Simulation summary

MnCo (space group P-6m2), -1.5% uniaxial strain along [0001] by DFT-r2SCAN => ⟨ε⊥⟩ 0.367 %
S (space group Pm-3m, No. 221), +1% uniaxial strain along [111] by TPSS => theoretical band gap 0.00 eV; vs expt.: unstrained S (Fddd): band gap 2.5 eV
Zn4S3Se (space group P3m1) by Stillinger-Weber (force field) => single-crystal elastic constant C44 26.69 GPa, Hill-averaged Poisson ratio 0.347, polycrystalline longitudinal sound velocity 5.261 km s⁻¹, polycrystalline shear wave velocity 2.543 km s⁻¹, θD from the mean sound velocity 310.5 K
IP₂S₄Sc (space group P4/mmm, No. 123), at 6 GPa by DFT-PBEsol => density of electronic states g(E) within roughly 0.2 eV on either side of the Fermi level 0.267 states/eV per atom
BiGeS₇Sb₃ (space group P3m1, No. 156) by DFT (LDA) => average volume per atom 22.4 Å³ per atom
InGa3N4 (space group P3m1), -1% uniaxial strain along [0001] by DFT-PBEsol => effective mass of electrons 0.12 m_e
SiTeZr, 2D slab by DFT-PBEsol (remark: doubtful: differences from other cells or methods may come from unequal k-meshes, smearings or other settings; without LO-TO splitting) => ω_max(Γ) 335 1/cm
YSc2GaN4 (space group I4/mmm) by DFT (LDA) => single-crystal elastic constant C33 403.7 GPa, single-crystal elastic constant C44 131.6 GPa, Hill-averaged Poisson ratio 0.244, polycrystalline longitudinal sound velocity 8.248 km s⁻¹, polycrystalline shear wave velocity 4.800 km s⁻¹, θD from the mean sound velocity 704.1 K
AlN₃ScY (space group C2/m, No. 12) by DFT-PBEsol => ΔHf -1.59 eV per atom
ordered AlP₀.₄As₀.₆ (space group Imm2, No. 44) by PET-MAD-S 1.6+D3(BJ) (machine-learned potential) (remark: without LO-TO splitting) => ω_max(Γ) 445 1/cm
hcp Lu by DFT-r2SCAN => average volume per atom 29.2 Å³ per atom; vs expt.: volume 29.69 Å³/atom (diffraction)
ordered Cd₀.₅Hg₀.₅S (space group R3m, No. 160) by revPBE+D3 => average volume per atom 25.5 Å³ per atom
Al4PSbAs2 (space group I-4), +1.6% biaxial strain in the (001) plane by DFT-PBEsol => a 5.841 Å, c-axis lattice parameter 11.28 Å, volumetric mass density 3.541 g/cm^3, average nearest-neighbor distance 2.459 Å, distance from arsenic to the closest atom in its first coordination shell 2.464 Å, distance from arsenic to the furthest atom in its first coordination sphere 2.503 Å
CaO₆Ru₂Sr (space group Fm-3m, No. 225) by LAK => net magnetic moment μ 0.41 μ_B/atom
wurtzite AlN (space group P6₃mc, No. 186) by PET-OMat-S (machine-learned potential) => average volume per atom 10.6 Å³ per atom; vs expt.: volume 10.43 Å³/atom (diffraction)
FeO₂Se₂Ta (space group P2/m, No. 10), -0.75% uniaxial strain along [001] by AM05 => density of electronic states g(E) within roughly 0.4 eV on either side of the Fermi level 0.522 states/eV per atom, maximum atom-resolved spin moment 3.122 μ_B